Simulation summary

r2SCAN run on Cd4MgSeTe4 (R3m) (remark: without LO-TO splitting) finished: top zone-centre optical mode = 268 cm-1
HSE06 run on AgBaCuS₄V (C2) (remark: doubtful) finished: calculated band gap = 0.84 eV
rev-vdW-DF2 run on Pb3SeTe2 (Immm) finished: ΔH_f = -0.52 eV atom⁻¹
PBEsol run on AuPt₃Ru₂V₂ (Fmmm) finished: bulk modulus B = 276 GPa
r2SCAN run on C₂NaPtRb (P3m1) finished: ΔH_f = -0.14 eV atom⁻¹
MACE-MPA-0 (machine-learned potential) run on F₆In₂MnZn (Fm3̄m), -1% biaxial strain parallel to (110) finished: volume = 15.4 Å^3/atom
LDA run on Sc2AsSe (Pmmn) finished: lowest Γ-point phonon frequency excluding acoustic modes (imaginary reported as negative) = 89.85 cm-1
vdW-DF2 run on Al₃NP₂ (Imm2) (remark: without LO-TO splitting) finished: top zone-centre optical mode = 613 cm-1
PBEsol run on Pd₃Sn (Pmmn), at the lattice parameters of Ag₃Sn finished: lowest Γ-point phonon frequency excluding acoustic modes (imaginary reported as negative) = 41.23 cm-1
PBEsol run on NiPtSb₂ (P3̄m1) finished: ΔH_f = -0.37 eV atom⁻¹
r2SCAN run on Ba₂GaO₆V (Fm3̄m), at the lattice parameters of Ba₂GaTaO₆ finished: mean distance to the closest neighbouring atom = 2.139 Å, average distance from the V site to its 6 nearest neighbors = 1.941 Å
r²SCAN+rVV10 run on CrSe₄Te₂W₂ (P3m1) (remark: not the ground state; doubtful) finished: lattice parameter a = 3.346 Å, c lattice constant = 20.77 Å, theoretical density = 8.170 g cm⁻³, mean distance to the closest neighbouring atom = 2.557 Å, shortest center-to-vertex distance in the Se coordination polyhedron = 2.540 Å, largest Se–ligand distance in the first coordination shell = 2.541 Å
PBEsol run on GeN₄SiZn₂ (Pc) finished: bulk modulus B = 194 GPa
r2SCAN run on CaCu₂GeTi (I4̄m2), at the lattice parameters of CaTiIr₂Ge finished: calculated band gap = 0.00 eV
mBEEF run on BaOBr (C2/m) (remark: doubtful: it includes the strain energy of another functional's geometry) finished: ΔH_f = -2.33 eV atom⁻¹
HSE06 run on AuPt₄ (C2/m) (remark: without LO-TO splitting) finished: top zone-centre optical mode = 178 cm-1
HSE06 run on Au₂Cu₃ (I4/mmm) (remark: without LO-TO splitting) finished: top zone-centre optical mode = 195 cm-1
LDA run on CaCd₂Cs₂Se₄ (C2/m), -3% biaxial strain parallel to (010), zero out-of-plane strain finished: calculated band gap = 1.30 eV
r2SCAN run on AgAl3P2Te2 (P-4m2) finished: ΔH_f = -0.53 eV atom⁻¹
HSE12s run on As₄Hg₂SiSn (I4̄2m) finished: density of states within about 0.2 eV of the Fermi energy = 0.018 states/eV per atom
PBEsol run on AgBaPdSr (Amm2), +1% biaxial strain parallel to (001) finished: volume = 30.1 Å^3/atom
TASK run on Cd₂MgSTe₂ (Imm2) finished: calculated E_g (direct) = 2.263 eV
SevenNet-l3i5 (machine-learned potential) run on Lu₂O₅Sr₃Te (P4/mmm) (remark: without LO-TO splitting) finished: top zone-centre optical mode = 673 cm-1
HSE06 run on Al₃GaN₆Y₂ (P6̄m2) finished: calculated band gap = 1.99 eV
PBEsol run on Cd₃Pt (Pmmm) finished: EPC constant λ = 0.328, electron MFP at 300 K = 15.48 nm
PET-OMAD-S (machine-learned potential) run on GeWZr (P6̄2m) finished: ΔH_f = -0.46 eV atom⁻¹
HSE06 run on AgCuIrTi (F4̄3m) finished: calculated band gap = 0.00 eV
PBEsol run on NiCN2 (P-6m2), at 4 GPa finished: volume = 8.8 Å^3/atom; vs measured: NiCN2 (P63/mmc) at ambient pressure: volume = 9.98 Å³/atom (293 K, diffraction)
LDA run on Se₂Te₂TiZr (P3m1), under uniaxial strain of +1% in the [112̄0] direction finished: density of states within about 0.2 eV of the Fermi energy = 0.349 states/eV per atom
HSE06 run on Ag₂CaGe₂ (I4/mmm) finished: volume = 20.6 Å^3/atom; vs measured: volume = 20.49 Å³/atom (diffraction)
r2SCAN run on AlCa₂Si₃ (Imm2) finished: ρ(300 K) = 34.1 μΩ cm
r²SCAN+rVV10 run on calcium pyrotantalate (P1̄) finished: ΔH_f = -3.26 eV atom⁻¹